Simulation summary

## Cs2Co2O5 [C2/m]
r²SCAN+U results
volume: 17.2 Å3/atom

## triclinic PHCl$_{2}$ [P$\bar{1}$, triclinic]
r²SCAN+D4 results
calculated bandgap: 3.26 eV

## orthorhombic Li$_{2}$BaSiSe$_{4}$ [Ama2, orthorhombic]
an optimally tuned hybrid (PBE-based, with a spin-orbit correction) results
calculated energy difference ΔE$_{g}$ between the smallest direct and fundamental band gaps using the optimally tuned (OT) hybrid: 0.12 eV

## hexagonal YSb [P6$_{3}$/mmc, hexagonal], spin-unpolarized
PBE results
volume: 30.8 Å3/atom
measured: YSb (Fm-3m): volume 29.28 Å³/atom (diffraction)

## monoclinic NbTeI [C2/m, monoclinic]
r²SCAN+rVV10 results
calculated bandgap: 0.00 eV

## rhombohedral Ba$_{3}$Er$_{4}$O$_{9}$ [R3, rhombohedral]
HSE06 results
E$_{f}$: -3.34 eV/atom

## monoclinic Sr$_{3}$UO$_{6}$ [P2$_{1}$/c, monoclinic]
r²SCANh results
total magnetic moment per atom: 0.00 μB/atom

## monoclinic BiGaO$_{3}$ [Cm, monoclinic]
r2SCAN results
crystal density: 8.30 g cm⁻³
formation energy ΔE$_{cp}$ relative to the most competing phases: 27 meV atom⁻¹
cohesive energy (E$_{coh}$): 4.37 eV/atom

## rhombohedral LaWN$_{3}$ [R$\bar{3}$c, rhombohedral], spin-unpolarized
PBE results
shear modulus: 59 GPa
Young's modulus of elasticity: 163 GPa

## MnVO4 [Cc]
r²SCAN+U results
crystal density: 4.47 g cm⁻³
formation energy ΔE$_{cp}$ relative to the most competing phases: 40 meV atom⁻¹

## monoclinic Bi$_{9}$I$_{2}$ [P2$_{1}$/m, monoclinic]
HSE06 results
calculated bandgap: 0.00 eV

## monoclinic BeCN$_{2}$ [Cm, monoclinic]
r²SCAN+rVV10, Reuss's bound at 300 K results
r2SCAN Reuss-averaged bulk modulus at 300 K: 108 GPa

## Li4AlCr3O8 [P2/m]
PBEsol+DMFT at 600 K, paramagnetic results
largest instantaneous local magnetic moment along one axis from DMFT: 3.05 μ_B
maximum persistent local magnetic moment along one axis in the paramagnetic state (DMFT): 2.9 μ_B
paramagnetic DFT+DMFT gap: 2.9 eV

## Sm2O3 [C2/m]
PBEsol results
E$_{f}$: -3.47 eV/atom
measured: formation enthalpy -1823.6 kJ/mol (monoclinic, 298 K)

## orthorhombic Cs$_{2}$MnSe$_{2}$ [Ibam, orthorhombic]
r²SCAN+rVV10 results
crystal density: 4.47 g cm⁻³
formation energy ΔE$_{cp}$ relative to the most competing phases: -35 meV atom⁻¹
cohesive energy (E$_{coh}$): 3.40 eV/atom

## cubic LiAg$_{3}$HfS$_{4}$ [P$\bar{4}$3m, cubic]
HSE06 results
calculated smallest direct gap: 2.91 eV
crystal density: 4.78 g cm⁻³